Computed values

CH₃SiNO (space group Pnma), (001) in-plane biaxial strain of +2%, no out-of-plane cell relaxation / HSE06+D3 / calculated band gap 7.19 eV
Pb₃Sn₃S₄Se₂ (space group C2/m) / HSE06 hybrid DFT / calculated band gap 0.00 eV
SiH₃Cl (space group Cmc2₁) / vdW-DF / volume 17.0 Å³/atom
Sn₃SbO₄F₃ (space group R3), using the Sn₃AsO₄F₃ cell parameters / r2SCAN meta-GGA / calculated smallest direct gap 3.023 eV
ordered MgNi₅As₁.₅P₀.₅ (space group C2), (010) in-plane biaxial strain of +3%, no out-of-plane cell relaxation / SCAN+rVV10 / density of states within about 0.4 eV of the Fermi level 0.628 states/eV per atom
InGeP (space group P6₃mc), (112̄0) in-plane biaxial strain of -4.5%, no out-of-plane cell relaxation / r2SCAN meta-GGA / density of states within about 0.2 eV of the Fermi level 0.387 states/eV per atom
Pb₃Zn₄S₇ (space group Cm) / HSE06 hybrid DFT / density 5.184 g/cm³ / mean distance to the nearest neighbour 2.426 Å / lattice constant a 13.27 Å / lattice constant b 3.966 Å / lattice constant c 13.49 Å / β of the conventional cell 90.58 °
VHf2TaSi4 (space group Pmmm) / GGA-PBEsol / formation energy -0.39 eV/atom
PuRu₃B₂ (space group P6/mmm) / MACE-MPA-0 (machine-learned potential) / formation energy -0.39 eV/atom
MoH3F3 (space group R3m) / rMS-RPBEl / hole mass (harmonic mean over directions) 1.537 m_e
36H-SiC, +0.5% biaxial strain parallel to (0001) / GGA-PBEsol / energy relative to the unstrained cell 0.951 meV/atom / mean in-plane stress, positive in tension 2.921 GPa
CoIn₃ (space group P4₂/mnm), uniaxial [110] strain of +1.5% / r2SCAN meta-GGA (remark: doubtful: the average over energy may be far from the value at the Fermi level itself, and can even change the other way) / density of states within about 0.4 eV of the Fermi level 0.418 states/eV per atom
MgZr₃C₂ (space group P6₃/mmc) / HSE06 hybrid DFT / density of states within about 0.4 eV of the Fermi level 0.394 states/eV per atom
VRhTe (space group F4̄3m) / SOGGA / bulk modulus 141 GPa
K2Ti4O9 (space group C2/m), at 4 GPa / r²SCAN+D3(BJ) (remark: doubtful) / electron effective mass 2.51 m_e
Ti3Pt2NiSi3 (space group P3m1), +2% uniaxial strain along [11-20] / HSE06 hybrid DFT / calculated band gap 1.29 eV
CN₆O (space group Pnma), at a pressure of 3 GPa / r²SCANh / calculated band gap 4.44 eV
Nb₂CoIrNi₈ (space group P4̄m2), uniaxial [100] strain of +1.6% / PET-OMat-S (machine-learned potential) / volume 12.2 Å³/atom
Sc₂CoGaGe (space group C2/m), uniaxial [100] strain of -3% / r2SCAN meta-GGA / density of states within about 0.2 eV of the Fermi level 0.573 states/eV per atom / energy relative to the unstrained cell 7.444 meV/atom / uniaxial stress, positive in tension -4.735 GPa
Ni₄Te₃SO₄ (space group I4mm), spins antiparallel between neighbouring (110) planes / GGA-PBEsol / volume 16.3 Å³/atom
Pd4CuIn (space group F-43m), on the lattice of Ni4CuIn / PBEsol+SOC / density of states within about 0.2 eV of the Fermi level 0.402 states/eV per atom
HfTa4N4 (space group I4/m), on the lattice of HfZr4N4 / r2SCAN meta-GGA / density of states within about 0.2 eV of the Fermi level 0.503 states/eV per atom
Co2Sn (space group P63/mmc), on the lattice of Co2Ge / GGA-PBEsol / magnetic moment 0.00 μB/atom [experiment: unstrained Co2Sn (P63/mmc): saturation moment per atom = 0.2667 μB (polycrystal, 10 K, magnetometry)]
CoWAs₂ (space group P6₃/mmc) / r2SCAN meta-GGA / bulk modulus 193 GPa